crystal, method, theoretical VBM–CBM gap [eV], measured
rocksalt ScAs, r2SCAN, 0.00, "band gap = 0 eV (metallic, no gap)"